With DFT-PBEsol, we obtain for Rh4InAl3 intermetallic (#123) a volume per atom of 14.0 A^3/atom.

Calculations on the lead cadmium selenide Pb3Cd2Se5 (#166) with LAK yield a CBM effective mass of 0.21 m₀.

Calculations on Ba5V5O14 (P-3m1) (at 4 GPa) with DFT-PBEsol (remark: doubtful) yield a volume per atom of 13.5 A^3/atom.

Calculations on Al4As2GaSb3 (#119) ((001) plane strained biaxially by -1.5%, remaining dimensions unchanged) with r²SCAN+D4 yield a calculated Eg^dir of 1.233 eV.

Calculations on Sn2Ge3Se5 (Immm) (-3% biaxial strain in the (001) plane) with DFT-HSE06 yield a calculated energy band gap of 0.00 eV. In the lab, Sn0.40Ge0.60Se (Pnma) shows a band gap of 1.05 eV (nanostructure, diffuse reflectance).

With DFT-PBEsol, we obtain for the potassium yttrium indium chloride KYIn2Cl6 (#146) (R3 chemical order, 40% hetero-pairs) (remark: doubtful: a label or description may not fit the structure that was computed) an energy measured from that of the R3 ordering with an unlike-pair fraction of 100% of 4.905 meV/atom.

With r²SCAN+D3(BJ), we obtain for selenium (#20) (+1% uniaxial deformation along [100]) (remark: doubtful: it relaxed to a cell whose proportions differ from the given one's by over 8%) a volume per atom of 29.2 A^3/atom. Experiment gives unstrained Se (P21/c) a volume of 28.47 Å³/atom (173 K, diffraction).

With DFT-r2SCAN, we obtain for BaSiO3 (P212121) (-2.4% biaxial strain in the (100) plane) an a-axis lattice constant of 4.657 Å, a unit-cell parameter b of 5.482 Å, a lattice constant c of 12.18 Å, a ρ of 4.560 g/cm³, a mean nearest-neighbour distance of 1.808 Å and a min. Si–1NN distance of 1.595 Å. When BaSiO3 (P212121) is measured, a = 4.585, b = 5.619, c = 12.45 Å (powder XRD, on the paper's own axes). When unstrained BaSiO3 (P212121) is measured, the density is 4.4 g/cm³ (given as specific gravity).